| crystal | symmetry | system | method | remark | result | experimental value |
|---|---|---|---|---|---|---|
| CaBiAsO6 | P312 | - | MACE-MPA-0 (machine-learned potential) | - | bulk modulus 102 GPa | - |
| SrRhSi | P4/nmm | - | HISS+SOC | - | volume per atom 24.5 Å3/atom | - |
| InGa3AsBi3 | R3m | - | r²SCAN | - | DOS within ~0.2 eV of EF 0.110 states/eV per atom | - |
| CaRu2SiGe | I4mm | - | HISS | - | softest optical mode frequency at q = 0 (negative if unstable) 157.2 cm-1 | - |
| Ca3SrTaNbO9 | P3m1 | - | r2SCAN+D3(BJ) | - | conduction-band effective mass 0.70 m0 | - |
| In7N3Sb4 | R3 | at 6 GPa | HSE06 | doubtful | calculated min. direct gap 0.324 eV | - |
| La3SeS2 | P-3m1 | - | r²SCAN | - | resistivity ρ at 300 K 25.3 micro-ohm cm | - |
| BaCrNiAs2 | I-4m2 | - | LAK | doubtful | DOS within ~0.2 eV of EF 0.269 states/eV per atom; spin polarization near EF 99.42 %; largest local spin magnetic moment μ_spin 3.118 μB | - |
| CaTlSbI4Br2 | C2 | - | PET-MAD-S 1.6 (machine-learned potential) | - | isotropic shear modulus μ (Hill approximation) 3.96 GPa; E_Hill 10.69 GPa; Hill-averaged Poisson ratio 0.351; longitudinal wave velocity of the polycrystalline aggregate 1.972 km/s; transverse acoustic velocity vT in polycrystalline form 0.945 km/s; Debye temperature derived from elastic moduli 90.28 K | - |
| monoclinic KO3Cl | P2_1/m | - | HSE06 | - | volume per atom 18.0 Å3/atom | volume 17.05 Å³/atom (diffraction) |
| ZrTiAs | I4/mmm | under 5 GPa pressure | PBEsol | - | volume per atom 16.7 Å3/atom | - |
| A15 Nb3Si | Pm-3n | - | HSE06 | - | DOS within ~0.4 eV of EF 0.911 states/eV per atom | - |
| ordered BeZnTe0.5S1.5 | Pm | - | LDA | doubtful: it includes the strain energy of another functional's geometry | energy of mixing ΔE_mix (reference states: BeZnTe2 and BeZnS2, both in space group Pmn21) 45.41 meV per atom | - |
| Sn2C | I-4m2 | - | WC | - | DOS within ~0.2 eV of EF 0.367 states/eV per atom | - |
| Ba2AlTaO6 | P4/mmm | - | PET-OMAD-S (machine-learned potential) | - | bulk modulus 164 GPa | - |
| ordered Hg0.8Cd0.2Se0.8Te0.2 | Imm2 | - | r2SCAN+rVV10 | - | E_f -0.29 eV per atom | - |
| ordered Ta0.5Nb0.5GeSi | C2/m | - | r²SCAN | - | dimensionless electron–phonon coupling λel-ph 0.303; 300 K electron mean free path 12.25 nm | - |
| HgAu2ZnGa | P3m1 | - | PBEsol+D3(BJ) | doubtful: it includes the strain energy of another functional's geometry | E_f -0.08 eV per atom | - |
| MgV2O5 | Cmcm | - | HSE06 | doubtful: it includes the strain energy of another functional's geometry | E_f -2.72 eV per atom | - |
| Sc3Ni2Zn | P4/mmm | - | PBEsol+DMFT | - | largest persistent d-electron local moment in the paramagnet 0.063 μB; maximum short-time (τ = 0) d-shell moment 1.017 μB; quasiparticle mass enhancement 1.108 | - |
| cotunnite-type SnCl2 | Pnma | - | LDA | without LO-TO splitting | highest Γ-point phonon frequency 241 cm-1 | - |
| Cr2InB | P6_3/mmc | - | PET-OMat-S (machine-learned potential) | - | single-crystal elastic constant C44 90.74 GPa; Hill-averaged Poisson ratio 0.208; longitudinal wave velocity of the polycrystalline aggregate 5.767 km/s; transverse acoustic velocity vT in polycrystalline form 3.503 km/s; Debye temperature derived from elastic moduli 487.7 K | - |
| MgGa2Se3Te | P1 | ε_[010] = +0.75%, uniaxial | r²SCAN | - | ΔE vs. the undeformed cell 0.162 meV per atom; uniaxial stress σ (positive in tension) 0.253 GPa | - |
| Y2O2Te | I4/mmm | under biaxial strain of -0.8% in the (110) plane | r²SCAN | without LO-TO splitting | highest Γ-point phonon frequency 529 cm-1 | - |
| ordered Zr3ZnAl0.5In1.5 | I4mm | in the unit cell of Ti6Zn2AlIn3 | r²SCAN | - | calculated Eg 0.00 eV | - |
| Co4CuAgAl2 | Cmmm | - | PBEsol+SOC | - | DOS within ~0.4 eV of EF 1.290 states/eV per atom; largest local spin magnetic moment μ_spin 1.117 μB; largest single-atom μ_orb (magnitude) 0.089 μB | - |
| InCuHfSe3 | Cmcm | - | r2SCAN-L | - | calculated Eg 0.42 eV | - |
| LuSb2O4Cl | P4/mmm | - | r²SCAN | - | volume per atom 15.3 Å3/atom | - |
| K2TlAsI6 | R3 | - | SevenNet-l3i5 (machine-learned potential) | - | E_f -0.91 eV per atom | - |
| Pt4GaSi | P4/mmm | - | LAK | - | DOS within ~0.2 eV of EF 0.168 states/eV per atom | - |
| ordered Sc0.25Ga0.25Al0.5N | Cm | - | LDA | - | calculated min. direct gap 3.295 eV | - |
| NaLiCuPS4 | I-4 | - | HSEsol | doubtful: the cell and its end members may not have kept one structure | energy of mixing ΔE_mix (reference states: Na2CuPS4 and Li2CuPS4, both in space group I-4) -16.27 meV per atom | - |